{"compound": "tetragonal CoRh", "space_group": "P4/mmm, No. 123", "method": "PBEsol", "magnetization M [μB per atom]": 0.9}
{"compound": "trigonal Hf3Mo2CrN6", "space_group": "P3m1, No. 156", "method": "PBEsol", "remark": "not the ground state", "length of lattice vector a [Å]": 2.957, "cell parameter along the c axis [Å]": 16.72, "crystallographic density Dx [g cm⁻³]": 11.33, "average nearest-neighbour interatomic distance [Å]": 2.180, "shortest bond length from Hf to its first coordination sphere [Å]": 2.216, "longest Hf–neighbour distance in the first coordination sphere [Å]": 2.269}
{"compound": "chalcopyrite CuGaSe2", "space_group": "I-42d, No. 122", "method": "PBE", "remark": "without LO-TO splitting", "ω_max(Γ) [1/cm]": 231, "measured": "highest zone-centre phonon = 257 cm⁻¹ (polarised infrared reflectivity)"}
{"compound": "hexagonal AlS", "space_group": "P63mc, No. 186", "method": "r2SCAN+D3(BJ)-ATM", "static relative permittivity": 7}
{"compound": "rhombohedral Si5Ge3Sn2", "space_group": "R3m, No. 160", "system": "under uniaxial strain of -2.4% in the [0001] direction", "method": "PBEsol", "near-Fermi-level density of states (DOS, window half-width ≈ 0.2 eV) [states/eV per atom]": 0.058, "strain-induced change in total energy [meV per atom]": 6.164, "σ_uniaxial (tensile > 0) [GPa]": -3.372}
{"compound": "trigonal In6PAs5", "space_group": "P3m1, No. 156", "method": "HSE06", "calculated E_gap [eV]": 0.6}
{"compound": "PtCu3Sn4", "space_group": "P2/m", "method": "PET-OMAD-S (machine-learned potential)", "heat of formation [eV per atom]": -0.2}
{"compound": "tetragonal CaZnO2", "space_group": "P-4m2, No. 115", "system": "biaxially strained by -1.5% in the (001) plane", "method": "rigid-ion Morse (force field)", "remark": "doubtful: it relaxed to a cell whose proportions differ from the given one's by over 8%", "lowest optical-branch frequency at the BZ center (negative for an imaginary mode) [1/cm]": 179.4}
{"compound": "SrCd2As2", "space_group": "P-3m1", "method": "PBEsol", "remark": "without LO-TO splitting", "ω_max(Γ) [1/cm]": 170}
{"compound": "rhombohedral GaAlO3", "space_group": "R-3, No. 148", "system": "biaxially strained by +0.8% in the (0001) plane", "method": "PBEsol", "calculated minimum vertical band gap [eV]": 3.649, "measured": "GaAlO3 (alloy, R-3c): band gap = 6.45 eV (film, XPS energy-loss onset)"}
{"compound": "trigonal AlPAs2", "space_group": "P-3m1, No. 164", "system": "in the AlBAs2 lattice", "method": "r2SCAN", "near-Fermi-level density of states (DOS, window half-width ≈ 0.2 eV) [states/eV per atom]": 0.373}
{"compound": "cubic MgBa2TeO6", "space_group": "Fm-3m, No. 225", "method": "LAK", "average volume per atom [Å³/atom]": 14}